Calculated properties

| Crystal | Symmetry | Method | Atomic volume [Å³/atom] | experimental value |
|---|---|---|---|---|
| tellurium dioxide | P-421m | DFT (PBEsol) | 17.0 | TeO2 (P41212): volume 14.70 Å³/atom (diffraction) |
| lithium magnesium arsenide Li2Mg3As3 | I-4m2 | r2SCAN meta-GGA | 21.6 | - |
| Ga(H2PO2)3 | R-3c | r2SCAN meta-GGA | 15.5 | - |
| Y2PS | R-3m | r2SCAN meta-GGA | 22.1 | - |